DFT results

FeCoPd4Mn10 in C2/m, no. 12 was studied in PET-OMat-S (machine-learned potential), where its volume equals 13 Å³/atom. Within optB86b-vdW, C12H12CrO6 in R3, no. 146 is found to have a calculated band gap of 3.3 eV. Pt3PdCo4 in P4mm, no. 99 was studied in LDA, where its lowest optical phonon at the zone centre (negative if imaginary) equals 62.51 cm⁻¹. Mg3Cd2Zn3S8 in Cm, no. 8 (at 12 GPa) was studied in PBEsol, where its volume equals 19 Å³/atom. Within HSE06, AgGaS2 in P3m1, no. 156 (-1.5% uniaxial strain parallel to [11-20]) is found to have a mean transverse strain of 3.063 %. In2AlPAs2 in P3m1, no. 156 (at 3 GPa) was studied in SCAN, where its electron effective mass equals 0.08 m_e. Hf2Pt2S6TeSe in P1, no. 1 was studied in HSE06+D3(BJ), where its calculated smallest direct gap equals 1.317 eV and its hole mass (harmonic mean over directions) equals 0.611 m_e. NaBrF2 in R-3m (at 15 GPa) was studied in r2SCAN, where its volume equals 14 Å³/atom. Within PBEsol, Cd2Pb3SnS6 in P3m1, no. 156 (cell parameters taken from Mg2Pb3SnS6) is found to have a mean distance to the nearest neighbour of 2.811 Å and a mean distance from the Cd site to its 6 nearest neighbours of 2.723 Å. Experiment gives V3S (I-42m) a volume of 12.86 Å³/atom (diffraction). Within r2SCAN, V3S in I-42m, no. 121 is found to have a volume of 12 Å³/atom. BaScSiF in P4/nmm, no. 129 was studied in HSE06, where its calculated smallest direct gap equals 1.417 eV. ZnCu2Al2S6 in P1 was studied in PET-OMat-S (machine-learned potential), where its volume equals 20 Å³/atom. In2Ga4Te5Se in Cm, no. 8 (-3% equibiaxial strain in (010)) was studied in HSE06+D3, where its volume equals 30 Å³/atom. Within HSE06, Sr6TaO8 in Fm-3m, no. 225 is found to have a density of states within about 0.4 eV of the Fermi level of 0.217 states/eV per atom. Within HSE06, WPdNi2Ge2 in P4mm (+1.12% shear strain between [110] and [001]) is found to have a calculated band gap of 0.0 eV. In the lab, GaSe (P63mc) shows a band gap of 2.3 eV (film, 3 layers, 77 K, scanning tunnelling spectroscopy). Within HSE06+D3(BJ), 4H-GaSe is found to have a calculated smallest direct gap of 1.853 eV. Within HSE06, Nb3B2 in P4/mbm, no. 127 is found to have a density of states within about 0.2 eV of the Fermi level of 0.218 states/eV per atom. Hf2ZrNbS8 in P3m1, no. 156 was studied in vdW-DF2, where its density of states within about 0.4 eV of the Fermi level equals 0.235 states/eV per atom. Sr2CaIrS6 in P21/c, no. 14 was studied in r2SCAN, where its mean distance from the S site to its first shell of neighbours equals 2.321 Å. CrMoN2 in Cm, no. 8 was studied in PBEsol, where its density of states within about 0.4 eV of the Fermi level equals 0.480 states/eV per atom and its largest spin moment on one atom equals 2.158 μB. Within RPA@r2SCAN, HfAu2 in I4/mmm (remark: doubtful: it includes the strain energy of another functional's geometry) is found to have a formation energy of -0.5 eV/atom. Within MACE-MPA-0 (machine-learned potential), Ru3OsTe4Se4 in C2/m, no. 12 (-0.75% uniaxial strain parallel to [100]) is found to have an energy relative to the unstrained cell of 0.386 meV/atom and a uniaxial stress, positive in tension of -0.769 GPa. Within r2SCAN+SOC, CaPt2Au4 in I4/mmm, no. 139 (+1.2% uniaxial strain parallel to [110]) is found to have a density of states within about 0.2 eV of the Fermi level of 0.415 states/eV per atom. Hg2Cd6S7Se in P3m1 was studied in r2SCAN, where its density equals 5.491 g/cm³, its mean distance to the nearest neighbour equals 2.560 Å, its lattice constant a equals 4.199 Å, its lattice constant c equals 27.32 Å and its mean distance from the Hg site to its 4 nearest neighbours equals 2.584 Å.